Ta8N9 (space group P63/mcm, no. 193); r2SCAN meta-GGA; ΔE_f -1.33 eV atom⁻¹
ScTi5N4 (space group Fddd, no. 70); DFT (PBEsol); rigidity modulus 139 GPa; elastic modulus 338 GPa
NaLiTlMgSbSe4 (space group P63mc, no. 186); r2SCAN meta-GGA; net magnetic moment μ 0.00 μ_B/atom
wurtzite-derived Mg2SbN3; r2SCAN+rVV10; rigidity modulus 64 GPa; elastic modulus 164 GPa
Rb2PdH4 (space group P42/mnm, no. 136); r2SCAN meta-GGA; volumetric mass density 3.17 g/cm3; decomposition energy ΔE_d (compound minus competing phases) -33 meV atom⁻¹; crystal binding energy relative to isolated atoms 2.48 eV atom⁻¹
Pd3AuNb2Te12 (space group Pm, no. 6); r2SCAN+rVV10; ΔE_f -0.33 eV atom⁻¹
ScNbSi2O8 (space group I-4m2); r2SCAN meta-GGA; E_ST(h⁺) 0.30 eV; ε_STH − ε_VBM 1.05 eV
Ni5Al2O8 (space group Immm, no. 71); r2SCAN+U; bulk modulus B_0 199 GPa
high-temperature clinoenstatite (MgSiO3) (space group C2/c); DD-r2SCANH; calculated band gap 8.88 eV [measured: MgSiO3 (enstatite, Pbca): band gap 8.8 eV (300 K, normal-incidence specular reflectance)]
VWMnFe3Al2 (space group R3m, no. 160); r2SCAN meta-GGA; mean atomic volume 11.8 Å³/atom
Cu2SiS3 (space group Cmc21, no. 36); HSE06 hybrid DFT; calculated band gap 1.09 eV [measured: Cu2SiS3 (phase not stated): band gap 2.56 eV]
ordered Cs0.5K1.5Li2BaNiAs2S2 (space group Pmmn, no. 59); r2SCANh; calculated E_g^dir 1.05 eV; calculated band gap with SOC 1.03 eV; volumetric mass density 3.83 g/cm3; decomposition energy ΔE_d (compound minus competing phases) 48 meV atom⁻¹
Y4GaSe8 (space group F-43m); r2SCAN+rVV10; mean surface energy of the equilibrium morphology 0.45 J/m^2; flatness of the Wulff construction 1; particle elongation (Gibbs–Wulff construction) 1; equilibrium crystal shape (ECS) sphericity Ψ 0.96; ΔE_f (5 nm particle) -1.561 eV atom⁻¹
germanium monoarsenide (GeAs) (space group C2/c, no. 15); r2SCANh; net magnetic moment μ 0.00 μ_B/atom
Mg3PN (space group Pnma, no. 62); r2SCAN meta-GGA; net magnetic moment μ 0.00 μ_B/atom
dolomite CaMg(CO3)2 (space group R-3); PBEsol, at the ground state's structure; estimated energy separation from the Ce³⁺ 5d state to the conduction band minimum 1.31 eV
Ti3W4C7 (space group P63/mmc, no. 194); r2SCAN meta-GGA; mean atomic volume 10.1 Å³/atom
niobium trisulphide-I (space group P-1, no. 2); r2SCAN+D4; calculated band gap 0.50 eV [measured: band gap 1.0 eV (photoconduction edge)]
tellurium(IV) oxide (TeO2) (space group P3221, no. 154); r2SCAN+rVV10; volumetric mass density 5.89 g/cm3; decomposition energy ΔE_d (compound minus competing phases) 28 meV atom⁻¹; crystal binding energy relative to isolated atoms 3.83 eV atom⁻¹ [measured: TeO2 (P41212): cohesive energy 241.8 kcal/mol; TeO2 (paratellurite, P41212): density 5.9 g/cm³ (single crystal, 293 K)]
ordered TiGe0.25Si0.75 (space group P21/m, no. 11); r2SCAN meta-GGA; mean atomic volume 15.0 Å³/atom
BaSrSn (space group Pnma, no. 62); r2SCAN+rVV10; rigidity modulus 17 GPa; elastic modulus 41 GPa
ordered ScGa0.5Al0.5O3 (space group R3m, no. 160), Ga monovacancy; the study of a defect (r2SCAN, against HSE06's band edges, with one trapped carrier's self-interaction removed); ΔE_f of the defect at midgap under optimal growth conditions for its formation 2.95 eV
Sm3TaN4 (space group C2/c, no. 15); r2SCAN meta-GGA; volumetric mass density 10.05 g/cm3; electronic DOS g(E_F) 0.215 per eV per atom
Hf3Ge(110) surface (space group I-4, no. 82); r2SCAN meta-GGA; surface energy γ 1.84 J/m^2